- GeS₂ (I-42d, tetragonal), +1.2% biaxial strain parallel to (110): MACE-MPA-0 (machine-learned potential) (remark: without LO-TO splitting) highest optical phonon frequency at Γ 349 1/cm
- CsSrCO₃F (P-6m2, hexagonal): r²SCAN+D4 wavenumber of the lowest-lying optical phonon at the Brillouin zone centre (negative if imaginary) 91.39 1/cm, average high-frequency dielectric constant 2.455, n∞ (orientational average) 1.567, signed birefringence (nε − nω) -0.098
- GaSBr (C2/m, monoclinic): vdW-DF-C09 volume per atom 24.9 Å3/atom
- zinc-blende AlN: MS0 volume per atom 10.4 Å3/atom [experiment: AlN (P63mc): volume = 10.43 Å³/atom (diffraction)]
- Sc₂Cd (P6₃/mmc, hexagonal): HSE06 hybrid DFT compression modulus 68 GPa
- Li₂H₄O₂BrI (Pmm2, orthorhombic), under uniaxial strain of +1% in the [001] direction, other dimensions fixed: r2SCAN meta-GGA energy relative to the unstrained structure 0.179 meV atom⁻¹, uniaxial stress σ (positive in tension) 0.397 GPa
- Na₃Mg₂BiO₆ (C2/m, monoclinic): MACE-MPA-0 (machine-learned potential) isotropic shear modulus μ (Hill approximation) 57.25 GPa, Hill Young's modulus EH 140.6 GPa, ν_VRH 0.228, longitudinal sound velocity vl (polycrystalline) 5.808 km s⁻¹, polycrystalline transverse sound velocity 3.446 km s⁻¹, Debye characteristic temperature from elastic data 494.5 K
- Bi3SbSe2Te4 (R3m): GFN1-xTB (tight binding) (remark: without LO-TO splitting) highest optical phonon frequency at Γ 218 1/cm
- Zn₄Se₃SF₄ (P1, triclinic): r²SCAN+D3(BJ) (remark: doubtful: it includes the strain energy of another functional's geometry) E_form -1.45 eV per atom
- Ni₂CuSn (I4/mmm, tetragonal), -2% biaxial strain parallel to (001): LDA+SOC D(E) averaged from about 0.2 eV below to about 0.2 eV above EF 0.502 states/eV per atom, Fermi-surface average of vF 5.524 10⁵ m/s
- InGa₃Al₄P₈ (R3m, rhombohedral): r2SCAN meta-GGA (remark: doubtful) lattice thermal conductivity κL along c at 300 K 18.92 W/(m·K)
- Ni₆SiGa (P4/mmm, tetragonal): r²SCAN+rVV10 spin polarization near the Fermi level -67.94 %, maximum spin magnetic moment on a single atom 0.259 μB
- Zr₂CN (Pmma, orthorhombic): rSCAN D(E) averaged from about 0.2 eV below to about 0.2 eV above EF 0.370 states/eV per atom
- InGaS2Se (Cmc21), -2.25% uniaxial strain along [010]: DFT-LDA volume per atom 22.1 Å3/atom
- Nb₂V₄N₃ (C2, monoclinic): GGA-PBEsol longitudinal sound velocity vl (polycrystalline) 8.110 km s⁻¹, polycrystalline transverse sound velocity 4.461 km s⁻¹, Debye characteristic temperature from elastic data 661.1 K
- Mg₇ZnSn₄ (P-43m, cubic): SCAN volume per atom 25.1 Å3/atom